Simulation summary

Ir₆WMoTi₈ in I4/mmm
functional: MACE-MPA-0 (machine-learned potential)
remark: without LO-TO splitting
ω_max(Γ): 301 cm⁻¹

CO₂ in P4₂/mnm, external pressure of 4 GPa
functional: DFT-LDA
remark: without LO-TO splitting
ω_max(Γ): 2447 cm⁻¹
lab value: CO2 (alpha-CO2 (cubic), Pa-3): highest zone-centre phonon 2344 cm⁻¹ (film, 65 K, infrared transmission spectroscopy)